Rh2MnPb (Fm-3m): theory against experiment

### Net moment
| source | value | notes |
|---|---|---|
| measured | 1.03 μB | saturation moment per atom, L2_1 |
| r²SCAN | 1.26 μB/atom | calculated |
| r²SCAN+rVV10 | 1.258 μB/atom | calculated |
| GGA-PBE | 1.205 μB/atom | calculated |

### Volume
| source | value | notes |
|---|---|---|
| measured | 15.41 Å³/atom | diffraction |
| measured | 15.87 Å³/atom | diffraction |
| GGA-PBE | 16.38 Å³/atom | calculated |
| r²SCAN | 16.06 Å³/atom | calculated |
| r²SCAN+rVV10 | 15.86 Å³/atom | calculated |